| Formula | Symmetry | System | Functional | Remark | Result | experiment |
|---|---|---|---|---|---|---|
| K7AsS2 | Pnma, orthorhombic | - | HSE06+D3 | - | magnetic moment 0.00 μB/atom | - |
| BaCaLaZnO4F | Fmmm, orthorhombic | (010) facet | r2SCAN | - | surface energy 1.09 J/m2 | - |
| LiY2AgTe4 | P-4, tetragonal | - | DD-RSH-CAM with spin-orbit coupling | - | theoretical band gap 1.43 eV | - |
| YZrN2 | P4/nmm, tetragonal | - | r2SCAN | - | energy above competing phases 45 meV/atom; states at Fermi level 0.23 per eV per atom | - |
| 2H-AlN | - | - | LDA | - | volume 10.2 Å³/atom | volume 10.43 Å³/atom (diffraction) |
| Ba16CrV7F48 | P-1, triclinic | - | r2SCAN+U | - | bulk modulus 39 GPa | - |
| TlBiSn6Te8 | Fm-3m, cubic | - | r2SCAN+rVV10 | - | shear modulus 29 GPa; Young's modulus 71 GPa | - |
| Hg4Ti2Te3S | P-3m1 | - | r2SCAN | with spin-orbit coupling | energy above competing phases 90 meV/atom | - |
| Li3Pr4ScMo8O32 | C2, monoclinic | - | r2SCANh | 4f levels left out | theoretical band gap with spin-orbit coupling 1.49 eV | - |
| WMoO6 | P-1 | neutral O vacancy, O-rich | r2SCAN | - | formation energy 3.06 eV | - |
| Nb2Al2C | P-3m1 | (01-13) surface | r2SCAN | - | surface energy 1.41 J/m2 | - |
| NiHf31O64 | Cm | - | r2SCAN | - | density 10.30 g/cm³; energy above competing phases 59 meV/atom; cohesive energy 7.65 eV/atom | - |
| Mn2Ir3Ge2 | Immm, orthorhombic | - | r2SCAN | - | density 13.79 g/cm³; cohesive energy 5.36 eV/atom; states at Fermi level 0.315 per eV per atom | - |
| Cs3Li2GeAsP2 | Cmcm | - | rev-vdW-DF2 | - | formation energy -0.50 eV/atom | - |
| VCo2B4 | Immm | (010) surface | RPBE | - | adsorption energy of O by RPBE 0.32 eV; adsorption energy of CO by RPBE -1.25 eV; adsorption energy of O less that of CO by RPBE 1.58 eV | - |
| full-Heusler Fe2TiGe | Fm-3m, cubic | (110) facet, NM calculation | r2SCAN | - | surface energy 2.67 J/m2 | - |
| delafossite LaCuO2 | R-3m, rhombohedral | neutral Cu-site vacancy (V_Cu) | r2SCAN | - | change of the net moment by a vacancy 0.96 μB | - |
| In2SiO5 | Pnnm, orthorhombic | - | r2SCAN+rVV10 | - | volume 14.2 Å³/atom | - |
| AgPt2IrSe6 | P-31m, trigonal | - | HSE06 | - | theoretical band gap 0.42 eV | - |
| Nd6Mg22Zr | R3m, rhombohedral | NM calculation | r2SCAN | - | density 3.30 g/cm³; states at Fermi level 0.659 per eV per atom | - |
| YHf2Ir2 | I4/mmm, tetragonal | - | r2SCAN | - | magnetic moment 0.00 μB/atom | - |
| SrCa7PbCu7F32 | P2, monoclinic | - | r2SCAN+U | - | bulk modulus 77 GPa | - |
| CsBaMgF5 | P4/nmm | - | r2SCAN+rVV10 | - | formation energy -3.81 eV/atom | - |
| Cs8Hf2Zr2Ti11GeO35Te | P1, triclinic | - | r2SCAN | - | bulk modulus 45 GPa | - |
| Y2O2(CN2) | P-3m1 | - | GW (G0W0@r2SCAN) | - | theoretical band gap 5.92 eV | - |
| Cd3BeTe4 | P-43m, cubic | - | G0W0@r2SCAN (with r2SCAN's spin-orbit coupling added) | - | theoretical least direct gap by G0W0 with spin-orbit coupling 2.12 eV; theoretical excess of the least direct gap over the band gap by G0W0 with spin-orbit coupling 0.00 eV | - |
| SiS2 | Pna2_1, orthorhombic | - | r2SCAN+rVV10 | - | formation energy -0.72 eV/atom | SiS2 (Ibam): formation enthalpy -250.6 kJ/mol (298 K) |
| KAl6O2N5 | P-4m2, tetragonal | - | r2SCAN+rVV10 | - | shear modulus 78 GPa; Young's modulus 199 GPa | - |
| Li2SiSe2S | Cmc2_1, orthorhombic | - | r2SCAN | - | density-of-states mass of the electrons 1.53 mₑ; density-of-states mass of the holes 2.02 mₑ; electrons' least distance to the next band, among the states near their edge 0.22 eV; electron mass in the lightest direction 0.52 mₑ; electron mass in the heaviest direction 0.81 mₑ; distance from the electrons' edge to the other spin's 0.00 eV | - |
| SrAl2O4 | P2_1/m, monoclinic | - | PBE0 | - | theoretical band gap 7.18 eV | SrAl2O4 (P21): band gap 6.5 eV |
| Cd2O(SO4) | C2/c, monoclinic | - | r2SCAN | - | shear modulus 23 GPa; Young's modulus 63 GPa | - |
| chalcopyrite CaGeN2 | - | Te-on-N substitution (Te_N) | the study of a defect in HSE06 (with r2SCAN's lattice and size correction) | - | Te's donor level below the conduction-band bottom, by HSE06 0.81 eV; defect's acceptor level by HSE06, above the valence-band top 3.24 eV; defect's deepest level by HSE06, from the nearer band edge 0.81 eV | - |